Compound & Space group & System & Functional & Remark & Result & experiment \\
\hline
Pr$_{2}$Hf$_{4}$O$_{11}$ & C2, monoclinic & - & GGA-PBE & 4f levels left out & computed band gap 3.73 eV & - \\
Y$_{2}$ScSi$_{2}$ & P4/mbm, tetragonal & - & r²SCAN & - & net moment 0.12 μB per atom & - \\
double perovskite Ca2MnReO6 & P21/c & - & GGA-PBE & - & net moment 0.35 μB per atom & - \\
NaBiTe$_{2}$ & R$\bar{3}$m, rhombohedral & - & r²SCAN+rVV10 & - & density 6.27 g/cm³; energy above competing phases -62 meV/atom; cohesive energy 2.82 eV/atom & - \\
Na$_{4}$SnO$_{3}$ & Cc, monoclinic & - & GGA-PBE & - & net moment 0.00 μB per atom & - \\
ordered WTe$_{1.5}$Se$_{0.5}$ & R3m, rhombohedral & - & r²SCAN+rVV10 & - & energy of formation -0.20 eV per atom & - \\
Re$_{3}$Cl$_{13}$ & P1, triclinic & - & r²SCAN+rVV10 & - & volume 24.3 Å³ per atom & - \\
lithium ozonide & P4$_{2}$/ncm, tetragonal & - & r²SCAN & - & density 1.69 g/cm³; cohesive energy 3.11 eV/atom & - \\
BaFeO$_{3}$ & P$\bar{3}$m1, trigonal & - & r²SCAN+U & - & largest atomic moment 3.89 μB; magnetisation 0.00 T; lead of parallel spins over the best other order -96 meV per magnetic atom & BaFeO3 (cubic perovskite, Pm-3m): saturation moment per atom 0.7 μB (powder, in a saturating field, magnetisation) \\
Na$_{5}$OsO$_{6}$ & C2/m, monoclinic & - & r²SCAN & - & net moment 0.00 μB per atom & - \\
Cs$_{2}$LiVO$_{4}$ & Cmc2$_{1}$, orthorhombic & - & r²SCAN+rVV10 & - & volume 18.4 Å³ per atom & volume 19.02 Å³/atom (diffraction) \\
barium monoferrite & Ima2, orthorhombic & transition: Néel & r²SCAN+U fit to orders, mean field & - & mean-field Néel temperature by the fit to orders 1286 K & - \\